Calculated properties

Crystal, Space group, Case, Theory, Remark, Result, observed
L12 Pd₃V, -, -, r2SCAN, -, volume per atom 15 Å³/atom, Pd3V (I4/mmm): volume = 14.34 Å³/atom (diffraction)
half-Heusler BiNiY, -, -, HSE06, -, computed minimum direct band gap 1.24 eV, -
monoclinic GaAuZnS₃, Cm, -, r²SCAN+rVV10, -, crystallographic density Dx 5.83 g/cm³; decomposition energy ΔEd (compound minus competing phases) 103 meV per atom; cohesive energy Ec 3.55 eV/atom, -
tetragonal ordered Hg₀.₂₅Cd₀.₇₅Te, I-42m, -, HSE06, -, formation energy from the elements -0.5 eV/atom, -
tetragonal ordered Mg₀.₂Zn₀.₈Ag, P4/mmm, -, r2SCAN, -, volume per atom 16 Å³/atom, -
orthorhombic Ga₂PbTe₂Se₂, Cccm, -, r²SCAN+rVV10, -, volume per atom 29 Å³/atom, -
In3CrO6, R-3, temperature: 300, "Boltzmann equation in PET-OMat, on a structure that the potential relaxed and DFT didn't", without scattering by spins, "average lattice thermal conductivity at 300 K from the Boltzmann transport equation with a machine-learned potential 11.08 W/(m K); κL along the highest-κL direction (BTE, MLIP, 300 K) 11.86 W/(m K); lattice thermal conductivity along the least conductive direction at 300 K (BTE, machine-learned potential) 9.53 W/(m K); MLIP-based Boltzmann-transport lattice thermal conductivity anisotropy (highest/lowest direction) at 300 K 1.24; isotropic average of κl at 300 K in the absence of isotopic disorder (MLFF-based Boltzmann transport calculation) 11.09 W/(m K); 300 K lattice thermal conductivity (LTC) along a from the Peierls–Boltzmann equation using a machine-learned potential 11.86 W/(m K)", -
ZrVCl6, P-31c, -, r²SCAN+U+rVV10, -, shear modulus 11 GPa; modulus of elasticity 27 GPa, -
rhombohedral In₂Zn₃Te₆, R3, -, r2SCAN, -, crystallographic density Dx 5.58 g/cm³; decomposition energy ΔEd (compound minus competing phases) 18 meV per atom; cohesive energy Ec 2.58 eV/atom, -
Cu2ZnGeTe4, I-4, -, HSE06+D3, -, volume per atom 26 Å³/atom, -
orthorhombic Mo₃Nb₄Ti, Pmmm, -, r2SCAN, -, shear modulus 60 GPa; modulus of elasticity 163 GPa, -
monoclinic HfCs₄O₄, P2₁/c, -, r2SCAN, -, formation energy from the elements -2.2 eV/atom, -
rhombohedral BiYSe₃ (01-18) surface, R3m, -, r²SCAN+rVV10, -, γ_surf 0.6 J m⁻², -
hexagonal CuZr₅Sb₃, P6₃/mcm, -, "the Boltzmann equation for a metal (r²SCAN, scaled by Ziman's formula, with PBEsol's spin-orbit correction)", -, "ρph(77 K) from Ziman's formula (r2SCAN, with any SOC correction) 7.47 micro-ohm cm", -
monoclinic MgAg₂SiSeS₃, Cm, -, Boltzmann equation in r²SCAN, -, "wave-like tunneling fraction of the lattice thermal conductivity at 300 K calculated with r2SCAN 19.14 %; ratio of κL in the most conductive direction to that in the least conductive at 300 K (Boltzmann transport, r²SCAN) 1.68; smallest eigenvalue of the κL tensor at 300 K (r2SCAN-BTE) 0.68 W/(m K); mean phonon Γ/ω (r2SCAN, 300 K) 5.4 %; average lattice thermal conductivity at 300 K from the Boltzmann transport equation with r2SCAN 0.88 W/(m K)", -
trigonal Dy₂GeBr₂, P-3m1, -, r²SCAN+rVV10, -, volume per atom 29 Å³/atom, -